Q: What does PBE+D3(BJ) give for Ti3Se5Te (space group #156)?
A: The cell volume per atom is 21 Å^3/atom.

Q: What does DFT-LDA give for a 2D sheet of SnMoSe4 (in-plane uniaxial ε = +1.6%, ⊥ shortest lattice translation)?
A: The electron work function is 5.4 eV.

Q: What does DFT-LDA give for V4Se3Te5 (space group P3m1) (remark: doubtful: it includes the strain energy of another functional's geometry)?
A: The ΔH_f is -0.4 eV/atom.

Q: What does CHGNet 0.3.0 (machine-learned potential) give for rock salt rubidium bromide?
A: The cell volume per atom is 44 Å^3/atom.
Experimentally, it has a volume of 40.65 Å³/atom (diffraction).

Task: estimate the DFT (PBE) result for TiVO4 (space group #65) ((100) biaxial strain, ε_∥ = +1.5%, ε_⊥ = 0).
Answer: net magnetization 0.2 μ_B/atom

Task: estimate the EAM (force field) result for bcc vanadium (under 7.5 GPa).
Answer: cell volume per atom 13 Å^3/atom
Measurements on V (Im-3m) at ambient pressure find a volume of 13.89 Å³/atom (diffraction).

Q: What does PBE0 give for LiCoF4 (space group #14) (remark: not the ground state)?
A: The maximum site-projected spin moment is 3.172 Bohr magnetons.
In experiments on LiCoF4 (P21/c), the ordered moment is 3.62 μB (for Co, 2 K, neutron powder diffraction).

Q: What does SCAN give for gallium phosphide (space group #166) (remark: doubtful: it includes the strain energy of another functional's geometry)?
A: The total energy per atom referenced to the zinc-blende (B3) structure is 139.8 meV per atom.

Task: estimate the DFT (PBE) result for IrPtSi2 (space group #11).
Answer: average DOS within approximately ±0.2 eV of the Fermi level 0.138 states/eV per atom

Task: estimate the DFT (PBE) result for YCo4Ni (space group #187) (shear strain of +6.75% between the [11-20] and [0001] directions).
Answer: net magnetization 1.0 μ_B/atom

Q: What does PBE+U give for Ni2InCrO5 (space group Cmcm)?
A: The maximum site-projected spin moment is 3.090 Bohr magnetons.

Q: What does revPBE give for Zn2Sc2O5 (space group #194)?
A: The computed E_g (direct) is 2.669 eV.

Task: estimate the HSE06 hybrid DFT result for 2H-WSe2 (space group P63/mmc) (+1% biaxial strain in the (0001) plane).
Answer: computed E_gap 1.3 eV
As measured, unstrained WSe2 (2H, P63/mmc) has a band gap of 1.2 eV (bulk, indirect).

Task: estimate the r2SCAN meta-GGA result for Ti2Ni2InP (space group R3m).
Answer: VRH shear modulus G 74.32 GPa, E_VRH 190.7 GPa, elastic stiffness coefficient c11 242.0 GPa, elastic stiffness coefficient c12 99.90 GPa and elastic stiffness coefficient c13 96.07 GPa

Q: What does PBE+D3(BJ) give for AgSbO2 (space group #99)?
A: The unit cell dimension a is 3.810 Å, the c is 4.057 Å, the D_calc is 7.375 g/cm³ and the mean nearest-neighbor separation is 2.182 Å.

Q: What does DFT (PBE) give for NbMoAl6 (space group #187) (under 2.5 GPa)?
A: The average DOS within approximately ±0.2 eV of the Fermi level is 0.634 states/eV per atom.

Q: What does DFT (PBEsol) give for SnGe3S4 (space group #6) (under uniaxial strain of +0.5% in the [100] direction)?
A: The E_strained − E_unstrained is 0.062 meV per atom and the uniaxial stress (tension positive) is 0.218 GPa.

Task: estimate the DFT (PBE) result for KNaNiF4 (space group Fmm2) (at 5 GPa).
Answer: distance from Ni to its farthest first-shell neighbor 2.045 Å and ΔV/V_0 -7.673 %

Task: estimate the revTPSS result for Mn2Se3 (space group #148).
Answer: average DOS within approximately ±0.2 eV of the Fermi level 0.596 states/eV per atom and maximum site-projected spin moment 2.858 Bohr magnetons

Task: estimate the DFT (PBEsol) result for Zr2HfTiO8 (space group #71) (biaxially strained by +1.6% in the (001) plane) (remark: doubtful).
Answer: electron effective mass m* 1.29 m₀

Task: estimate the MACE-MPA-0 (machine-learned potential) result for CdZnAl4O8 (space group #216).
Answer: polycrystalline longitudinal sound velocity 7.589 km/s, v_t (polycrystal) 3.970 km/s and Debye temperature Θ_D from the average sound velocity 608.2 K

Q: What does r2SCAN meta-GGA give for PdNi3Si4 (space group #6)?
A: The unit cell dimension a is 5.259 Å, the unit cell dimension b is 3.345 Å, the c is 5.756 Å, the D_calc is 6.475 g/cm³, the mean nearest-neighbor separation is 2.300 Å and the conventional unit-cell parameter β is 90.28 °.

Q: What does DFT-LDA give for a 2D sheet of ZrPI (biaxially strained in plane by +2%) (remark: doubtful)?
A: The ionization potential (IP) is 6.6 eV.

Q: What does PBE+D3 give for SnGeSi2S8 (space group #47)?
A: The ΔH_f is -0.2 eV/atom.